{"formula": "CSi2O6", "sg": "C2", "xc": "GGA-PBE", "transverse speed of sound in a polycrystal [km/s]": 4.803, "elastic Debye temperature [K]": 715.2}
{"formula": "rutile FeF2", "xc": "r²SCAN", "transverse speed of sound in a polycrystal [km/s]": 2.837, "elastic Debye temperature [K]": 415.5, "experiment": "Debye temperature = 298 K (powder, bulk sample, from Mössbauer data, Mössbauer spectroscopy)"}
{"formula": "TaScO4", "sg": "Pnc2", "xc": "r2SCAN+rVV10", "transverse speed of sound in a polycrystal [km/s]": 3.376, "elastic Debye temperature [K]": 497.7}
{"formula": "TaScPb2O6", "sg": "Amm2", "xc": "GGA-PBEsol", "transverse speed of sound in a polycrystal [km/s]": 2.426, "elastic Debye temperature [K]": 338.2}
{"formula": "NbTaP2", "sg": "Pc", "case": "ordered Pc structure with 38% unlike-atom pairs", "xc": "PET-OMAD-S (machine-learned potential)", "transverse speed of sound in a polycrystal [km/s]": 3.339, "elastic Debye temperature [K]": 443.9}
{"formula": "Zn2SeTe", "sg": "P-4m2", "xc": "GGA-PBE", "transverse speed of sound in a polycrystal [km/s]": 2.154, "elastic Debye temperature [K]": 240.5}
{"formula": "NiPtW2", "sg": "Pmmm", "xc": "GGA-PBE", "transverse speed of sound in a polycrystal [km/s]": 2.326, "elastic Debye temperature [K]": 318.3}
{"formula": "Al", "xc": "PBEsol+D3(BJ)", "transverse speed of sound in a polycrystal [km/s]": 3.665, "elastic Debye temperature [K]": 488.6, "experiment": "transverse speed of sound = 3.111 km/s (298 K, quasi-isotropic), Debye temperature = 428 K (compiled low-temperature limit)"}